## Fe14AlSn (space group Cmmm), (010) plane strained biaxially by +2%, remaining dimensions unchanged
HSE06 hybrid DFT results
calculated energy gap: 0.00 eV

## EuGe2-type BaSi2
DFT-LDA results
calculated energy gap: 0.00 eV
measured: BaSi2 (Pnma): band gap = 1.3 eV

## antiperovskite Sc3InN (space group Pm-3m), uniaxial strain ∥ [001]: +1.5%
HSE06 hybrid DFT results
calculated energy gap: 0.00 eV

## Ca2NbIrO6 (space group Fm-3m)
HSE06 hybrid DFT results
calculated energy gap: 3.12 eV

## Mg2CrTaN4 (space group P2/m), +1.5% uniaxial strain along [100]
revM11 results
calculated energy gap: 6.45 eV

## W2SSe3 (space group C2/m)
HSE06+D3(BJ) results
calculated energy gap: 1.44 eV

## LaY5As6 (space group C2/m), (010) plane strained biaxially by -2%
r2SCAN meta-GGA results
calculated energy gap: 0.00 eV

## Ga4AlInN6 (space group Cmmm), uniaxial strain ∥ [001]: +1.6%
evGW0@r2SCAN results
calculated energy gap: 1.28 eV

## TaMo3S2Se4Te2 (space group P3m1)
GAM results
calculated energy gap: 0.00 eV

## Pt3Ni7 (space group Amm2)
r2SCAN meta-GGA results
calculated energy gap: 0.00 eV

## BeAg2SiS4 (space group P1)
ωB97X results
calculated energy gap: 7.98 eV

## FePbTeO6 (space group P312)
HSE06 hybrid DFT results
calculated energy gap: 1.81 eV

## CI4 (space group Fdd2)
GLLB-SC results
calculated energy gap: 1.91 eV

## Ta8In (space group I4/mmm)
HISS results
calculated energy gap: 0.00 eV

## La2MoO6 (space group I-42m)
GGA-PBEsol results
calculated energy gap: 3.56 eV
measured: band gap = 3.65 eV (powder, absorption edge from reflection spectrum)

## Hf4NiPd7Zn4 (space group P-43m), at the lattice parameters of Hf4NiPd7Sn4
HSE06 hybrid DFT results
calculated energy gap: 0.00 eV

## Cd2SnSiAs4 (space group C2)
GGA-PBEsol results
remark: doubtful: the gap is so narrow that the bands may be crossed or inverted
calculated energy gap: 0.09 eV

## MgSiSe3 (space group C2/c)
GGA-PBEsol results
calculated energy gap: 1.43 eV

## CdSr2MoO5 (space group Immm)
r2SCAN meta-GGA results
calculated energy gap: 0.75 eV

## La2GaAl2Sn (space group P-6m2), ordered P-6m2 structure with 25% unlike-atom pairs
r2SCAN meta-GGA results
calculated energy gap: 0.00 eV

## WFeRu6 (space group P4/mmm)
HSE06 hybrid DFT results
remark: not the ground state
calculated energy gap: 0.00 eV

## Ta3MoSe8 (space group Imm2), -1% uniaxial strain along [100]
rev-vdW-DF2 results
calculated energy gap: 0.00 eV

## NaCu2LaP2 (space group P-3m1)
TM results
calculated energy gap: 0.00 eV

## NbMoInC (space group P-3m1)
GGA-PBEsol results
calculated energy gap: 0.00 eV